DFT results

| Compound | Space group | System | Functional | Volume [Å³/atom] | experiment |
|---|---|---|---|---|---|
| Y$_2$FeAlO$_6$ | Fm$\bar{3}$m, #225 | at a pressure of 20 GPa | MACE-MPA-0 (machine-learned potential) | 10.0 | - |
| AgInOSe | I2$_1$2$_1$2$_1$, #24 | - | MACE-MPA-0 (machine-learned potential) | 21.6 | - |
| RuCo$_2$NiSi$_8$ | Cm, #8 | - | GGA-PBE | 13.5 | - |
| W$_2$Re$_2$SSe$_7$ | Pm, #6 | - | r²SCAN+D3(BJ) | 20.1 | - |
| GaAlAsP | Cm | - | r²SCAN | 21.6 | - |
| BaPb$_3$ | Pm$\bar{3}$m, #221 | - | LDA | 30.6 | - |
| Pb$_4$S$_3$Se | R$\bar{3}$m, #166 | - | GGA-PBE | 27.8 | - |
| MoAl$_2$ | P4/mmm, #123 | under biaxial strain of +0.75% in the (001) plane | EAM (force field) | 22.2 | - |
| Ni2GaAl2 | P3m1 | - | GGA-PBEsol | 13.5 | - |
| Nb2VRe | P2/m | -1% uniaxial strain along [010] | PET-OMat-S (machine-learned potential) | 16.1 | - |
| Hf$_4$S$_5$SeTe$_2$ | P3m1, #156 | at a pressure of 2 GPa | rev-vdW-DF2 | 22.8 | - |
| HfZrSi$_2$O$_8$ | I$\bar{4}$m2, #119 | under biaxial strain of -1% in the (110) plane | GGA-PBEsol | 10.7 | - |
| HfZr$_3$CN$_3$ | R3m, #160 | - | GGA-PBEsol | 11.9 | - |
| PtNiGe$_2$ | P2$_1$/m, #11 | - | PET-OMat-S (machine-learned potential) | 15.3 | - |
| palladium monosilicide | F$\bar{4}$3m, #216 | at a pressure of 12 GPa | GGA-PBEsol | 17.8 | PdSi (Pnma) at ambient pressure: volume = 14.65 Å³/atom (diffraction) |
| NaLiB$_2$O$_4$ | I$\bar{4}$, #82 | at a pressure of 1.5 GPa | GGA-PBE | 8.0 | - |